When C6H15N3O7 (P21) (at 3 GPa) is calculated with rVV10, the average volume per atom is 7.6 Å³ per atom. In experiments on C6H15N3O7 (P21) at ambient pressure, the volume is 8.83 Å³/atom (293 K, diffraction).
When KRb5Au2Br4 (C2/m) is calculated with HSE (remark: doubtful), the direction-averaged hole mass mh (harmonic mean) is 2.273 m₀.
When Na4Y2ScInS8 (C2/m) is calculated with r²SCAN, the average S-site bond length (6 nearest neighbors) is 2.789 angstrom.
We ran GGA-PBEsol on Ba3Si2Ge2 (Immm) and found that its average volume per atom is 28.2 Å³ per atom.
When inverse spinel dimagnesium titanate (Imma) is calculated with PET-MAD-S 1.6 (machine-learned potential), the average volume per atom is 10.7 Å³ per atom.
We ran GGA-PBEsol on LaLuN2 (P4/mmm) and found that its GH is 95.21 GPa, its VRH Young's modulus is 235.2 GPa, its single-crystal elastic constant C11 is 265.4 GPa, its single-crystal elastic constant C12 is 86.27 GPa, its single-crystal elastic constant C13 is 84.92 GPa and its single-crystal elastic constant C33 is 290.2 GPa.
When MgHg4Zn2S7 (Imm2) is calculated with SG4, the ΔHf is -0.46 eV/atom.
We ran GGA-PBEsol on CoCu3 (Pm-3m) (noncollinear tetrahedral spin configuration) and found that its magnetic moment is 0.00 μB/atom.
We ran MACE-MPA-0 (machine-learned potential) on HfVCoSi2 (I-4m2) and found that its average volume per atom is 15.4 Å³ per atom.
When V2WFe (Fm-3m) is calculated with MACE-MPA-0 (machine-learned potential), the GH is 85.58 GPa, the VRH Young's modulus is 232.0 GPa, the single-crystal elastic constant C11 is 391.4 GPa, the single-crystal elastic constant C12 is 205.8 GPa, the single-crystal elastic constant C44 is 81.09 GPa and the Poisson's ratio (Voigt–Reuss–Hill average) is 0.355.
We ran optPBE-vdW on Hg3Zn5S6Se2 (P3m1) ((0001) biaxial strain, ε = -0.8%) and found that its average volume per atom is 23.4 Å³ per atom.
We ran SevenNet-0 (machine-learned potential) on InB5P3As3 (Cm) ([100]–[010] shear strain: +1.5%) and found that its total energy per atom referenced to zero strain is 0.406 meV per atom and its shearing stress (τ) is 0.603 GPa.